[r2SCAN meta-GGA] full-Heusler SnMnCo₂: volume = 13.2 Å³ per atom; vs observed: volume = 13.57 Å³/atom (diffraction)
[r2SCAN meta-GGA] HfFeCu2 [P-4m2]: density = 10.88 g/cm³, energy above competing phases = 35 meV/atom, cohesive energy = 4.86 eV/atom, states at Fermi level = 0.49 per eV per atom
[r2SCAN meta-GGA] Mn₂Si [F4̄3m]: density = 5.04 g/cm³, energy above competing phases = 297 meV/atom, cohesive energy = 3.75 eV/atom, states at Fermi level = 0.56 per eV per atom; vs observed: Mn2Si (phase not stated): density = 6.2 g/cm³ (288 K)
[r2SCAN+rVV10] Zr₃O₅Se [Pmmn]: density = 6.14 g/cm³, energy above competing phases = 34 meV/atom, cohesive energy = 7.27 eV/atom